Simulation summary

compound & symmetry & system & experimental value & functional & lowest Γ-point phonon frequency excluding acoustic modes (imaginary reported as negative) [1/cm] & direction-averaged lattice contribution to the thermal conductivity at 300 K [W/m-K] & average κ_L at 300 K (isotopically pure) [W/m-K] \\
\hline
BaO4Y2 & Fd-3m & +2.25% equibiaxial strain in (110) & unstrained BaO4Y2 (Pnma): thermal conductivity = 3.9 W/(m K) (polycrystal, 88% dense, 298 K, laser flash with Neumann-Kopp heat capacity) & DFT (r2SCAN) & 103.3 & 7.087 & 7.099 \\